Computed values

Mo13C10 in #71 by r²SCAN → mean atomic volume 11.1 Å³ per atom
La9C56 in #12 by r2SCAN+rVV10 → mean atomic volume 11.1 Å³ per atom
BeIn2SiS4 in #2 by r²SCAN → mean atomic volume 23.9 Å³ per atom
Ti5SbSe3 in #8 by r2SCAN+D3 → mean atomic volume 18.7 Å³ per atom
Sb2O5 in #15 by r2SCAN+rVV10 → mean atomic volume 11.4 Å³ per atom; vs measured: volume = 11.37 Å³/atom (diffraction)
ordered NiGe0.5Si0.5 in #59 by r²SCAN → mean atomic volume 12.2 Å³ per atom
BP in #160 by HSE06+D3 → mean atomic volume 11.3 Å³ per atom; vs measured: BP (F-43m): volume = 11.68 Å³/atom (diffraction)
Cd2SiS4 in Pnma by r²SCAN → mean atomic volume 22.1 Å³ per atom
SrGa2S4 in #70 by r2SCAN+rVV10 → mean atomic volume 23.2 Å³ per atom
zinc-blende InAs by r2SCAN+rVV10 → mean atomic volume 28.1 Å³ per atom; vs measured: volume = 27.79 Å³/atom (diffraction)
Rh3Pb3Bi4 in I4/mcm by r2SCAN+rVV10 → mean atomic volume 23.4 Å³ per atom
La2RuSn in #62 by r²SCAN → mean atomic volume 28.8 Å³ per atom
AgCuGa2O4 in #187 by HSE → mean atomic volume 11.5 Å³ per atom
AcFe9Si4 in #140 by r²SCAN → mean atomic volume 13.9 Å³ per atom
Ca3Zn3Al10Te20 in #1 by r²SCAN → mean atomic volume 31.5 Å³ per atom
Ca3SiO in #194 by HSE → mean atomic volume 21.0 Å³ per atom; vs measured: Ca3SiO (Pnma): volume = 20.98 Å³/atom (diffraction)